Crystal & Space group & Case & Functional & Calculated bandgap [eV] & observed \\
\hline
coesite (SiO2) & C2/c & - & B3LYP & 7.82 & SiO2 (quartz, P3121): band gap = 9.0 eV (approximate) \\
Sr$_3$Ru$_2$SnO$_9$ & Cmmm, No. 65 & (001) plane strained biaxially by +0.75% & DFT-PBE & 0.00 & - \\
rocksalt indium mononitride & - & - & r²SCAN+rVV10 & 0.46 & InN (phase not stated): band gap = 0.7 eV (298 K, low doping, approximate) \\
GeZr2O6 & P-3m1 & - & DFT-PBE & 2.02 & - \\
ScInN$_2$ & P-6m2, No. 187 & - & r²SCANh & 1.29 & - \\
TiTaGe2 & Amm2 & - & DFT-PBE & 0.00 & - \\
AlB$_5$N$_6$ & P-6m2, No. 187 & - & hybrid DFT (HSE06) & 4.94 & - \\
ZrSn$_3$S$_8$ & R-3m, No. 166 & uniaxial strain ε = -0.8% along [0001] & HSE03 & 1.33 & - \\
GaAlO$_3$ & Cm, No. 8 & uniaxially strained by +3% along [001], zero transverse strain & HSE06@PBE & 4.66 & GaAlO3 (alloy, R-3c): band gap = 6.45 eV (film, XPS energy-loss onset) \\
Sr$_2$ZrRuO$_6$ & P4/mmm, No. 123 & starting from the P4mm structure & DFT-PBE & 0.00 & - \\
magnesium monosulfide & P6$_3$mc, No. 186 & - & DFT (LDA) & 3.04 & - \\
tungsten(IV) sulfide & P6$_3$/mmc, No. 194 & (0001) plane strained biaxially by -1.2% & DFT (LDA) & 0.82 & unstrained WS2 (layer-type, P63/mmc): band gap = 1.35 eV \\